First-principles data

triclinic Sn12CuSi16P3 in P1, start: HSE06
functional: GW (G0W0 from HSE06)
theoretical bandgap energy: 0.37 eV

rosiaite-type lead metaantimonate
functional: HSE06
theoretical bandgap energy: 3.47 eV
observed: optical gap = 3.54 eV (taking the edge as indirect, at an unstated temperature, by diffuse reflectance, on a powder)

triclinic Hf7TaP16O56 in P1
functional: r2SCAN
theoretical bandgap energy: 0.75 eV

triclinic SnK2Se3 in P-1
functional: HSE06+D3
theoretical bandgap energy: 2.67 eV